Simulation summary

Task: estimate the PBE+D3(BJ) result for a 2D sheet of Ti2N2ClBr in R3m, #160 (1L) (remark: doubtful).
Answer: EA 5.16 eV

Q: What does DFT-PBE give for the (110) MgZnHF3 surface in Cmcm, #63 (thickness t = 9.0 Å)?
A: The EA is 2.02 eV.

Q: What does DFT-PBEsol give for the (100) SnGeSi surface in C2/m, #12 (12.4-Å-thick slab passivated with hydrogen)?
A: The EA is 3.98 eV.

Q: What does HSE06@PBE give for the (11-20) Mg3HgSTe3 surface in P3m1, #156 (thickness t = 6.7 Å)?
A: The EA is 3.27 eV.

Q: What does DFT (LDA) give for the (11-20) surface of Ca3S2Se in P-6m2 (10.0 Å film)?
A: The EA is 2.73 eV.

Q: What does r2SCAN+rVV10 give for the (010) Hg2ZnTe3 surface in Imm2, #44 (thickness t = 6.9 Å)?
A: The EA is 3.95 eV.

Task: estimate the HSE06@PBE result for the (11-20) Pb2SSe surface in R-3m, #166 (thickness t = 8.6 Å).
Answer: EA 3.29 eV

Task: estimate the DFT (LDA) result for a 2D sheet of Sn2SSe in Pmc2_1, #26 (1L).
Answer: EA 3.61 eV

Task: estimate the DFT-PBE result for the (110) surface of ScAlN2 in P4/mmm (8.5 Å film).
Answer: EA 2.18 eV

Q: What does DFT-PBEsol give for the (11-20) surface of wurtzite AlN in P63mc (4.7 Å film)?
A: The EA is 3.39 eV.
As measured, AlN (wurtzite, P63mc) has an electron affinity of 1.9 eV (298 K).

Task: estimate the DFT-PBE result for the (100) β-GaAlO3 surface in C2/m, #12 (thickness t = 11.8 Å).
Answer: EA 3.85 eV

Q: What does PBE+D3 give for the (110) zinc-blende InSb surface in F-43m, #216 (thickness t = 11.7 Å)?
A: The EA is 4.03 eV.
Experimentally, it has an electron affinity of 4.59 eV (single crystal, (110) face, photoelectric threshold minus gap).

Task: estimate the DFT-PBE result for the (10-10) hexagonal CdTe surface (thickness t = 4.0 Å).
Answer: EA 3.68 eV
Experiment gives CdTe (F-43m) an electron affinity of 4.28 eV (p-type).

Task: estimate the HSE06@PBE result for the (100) In2Al3P4As surface in Imm2, #44 (thickness t = 4.0 Å).
Answer: EA 3.44 eV

Task: estimate the PBEsol+D3(BJ) result for the (001) surface of Cs2O in Pnnm (10.5 Å film).
Answer: EA 1.32 eV
Experiment gives Cs2O (R-3m) an electron affinity of 0.6 eV.

Task: estimate the HSE06@PBE result for the (001) surface plane of niningerite (MgS) (thickness t = 7.8 Å).
Answer: EA 2.36 eV

Q: What does DFT (LDA) give for the (110) chalcopyrite ZnSnP2 surface in I-42d, #122 (thickness t = 7.9 Å)?
A: The EA is 4.75 eV.
As measured, ZnSnP2 (chalcopyrite, I-42d) has an electron affinity of 4.25 eV.

Task: estimate the WC result for the (11-20) In2PSb surface in P3m1, #156 (thickness t = 8.9 Å).
Answer: EA 3.79 eV

Q: What does PBE+D3(BJ) give for a sheet of monoclinic InSe in C2/m (4 layers)?
A: The EA is 4.16 eV.
In the lab, InSe (layered, R3m) shows an electron affinity of 4.45 eV (few layers).

Q: What does DFT-r2SCAN give for the (11-20) MgHgSe2 surface in R3m, #160 (thickness t = 4.3 Å)?
A: The EA is 3.81 eV.

Q: What does DFT-PBE give for the (010) Zn2SnO4 surface in Pbam, #55 (thickness t = 9.7 Å)?
A: The EA is 4.85 eV.
In experiments on Zn2SnO4 (Fd-3m), the electron affinity is 4.33 eV.

Q: What does optB88-vdW give for a 2D sheet of Nb2SeS3Br4 in Cm, #8 (1L)?
A: The EA is 4.31 eV.

Task: estimate the DFT (LDA) result for a 2D sheet of CdI2-type HfSe2 (4 monolayers).
Answer: EA 5.38 eV

Q: What does DFT-PBEsol give for a sheet of In2GaSe2S (remark: doubtful)?
A: The EA is 4.50 eV.